Computed values

crystal, symmetry, system, method, remark, mean electron mass [m_e], measured
NbFeAs, F-43m, -, DFT-LDA, -, 0.28, -
ZnCdTe₂, "P-4m2, #115", -, DFT-LDA, -, 0.07, -
wurtzite BeTe, P63mc, -, LDA (VWN), doubtful, 0.36, -
zinc blende SiGe, "F-43m, #216", "under biaxial strain of -1.5% in the (001) plane, other dimensions fixed", WC, -, 0.26, -
InGaN₂, "I-42d, #122", -, GGA-PBEsol, -, 0.05, -
hexagonal ZnS, -, -2% biaxial strain parallel to (0001), PBEsol+D3, -, 0.18, unstrained ZnS (P63mc): electron mass = 0.28 m_e (experimental value quoted from Madelung's 1992 compilation)
ZnMgSe₂, "R-3m, #166", +3.38% [11-20]/[0001] shear strain, PBEsol+U, doubtful, 0.32, -
BN, "F-43m, #216", "under biaxial strain of +3% in the (110) plane, other dimensions fixed", GGA-PBEsol, -, 0.39, -
InScN₂, "P4/mmm, #123", (1+1) SL, GGA-PBE, -, 0.12, -
KO₃Br, "R3m, #160", -, r²SCAN, -, 0.66, -
Na₂O, "Fm-3m, #225", uniaxial strain ∥ [001]: -1%, GGA-PBEsol, -, 0.32, -
O3-NaRhO2, R-3m, -, GGA-PBE, doubtful, 0.87, -